Simulation summary

LiO3Ta (No. 12) by PBEsol -> volume 11.9 Å³/atom; vs observed: LiO3Ta (R3c): volume = 10.56 Å³/atom (diffraction)
AlAsGaN (No. 160), (11-20) face, thickness t = 5.4 Å by r2SCAN -> ionization energy 5.24 eV
K2O6SbTa (No. 225), fluorine incorporated on the oxygen sublattice (F(O)), 1 out of 24 by SevenNet-l3i5 (machine-learned potential) -> substitution energy -0.50 eV
3C-Ag by LDA -> density of states within about 0.4 eV of the Fermi level 0.283 states/eV per atom